Computed values

zinc-blende BP (F-43m), -1.6% uniaxial strain along [001] | optB88-vdW (remark: without LO-TO splitting) | highest-frequency Γ mode without LO–TO splitting 815 cm-1; vs expt.: unstrained BP (zinc blende, F-43m): highest zone-centre phonon = 794 cm⁻¹ (300 K, Raman scattering)
BaSi2 (P4332), +2.4% biaxial strain in the (001) plane | vdW-DF-C09 | volume 25.8 A^3/atom; vs expt.: unstrained BaSi2 (P-3m1): volume = 25.20 Å³/atom (diffraction)